When BiTeCl (P63mc) is measured, the formation enthalpy is -165 kJ/mol (give or take 0.023, at 298 K, from vapour pressures). According to r2SCAN+D3, BiTeCl in P63mc has an energy of formation of -0.71 eV per atom.
At the r2SCAN level, CuSc2Si3 in P6/mmm shows an energy of formation of -0.63 eV per atom.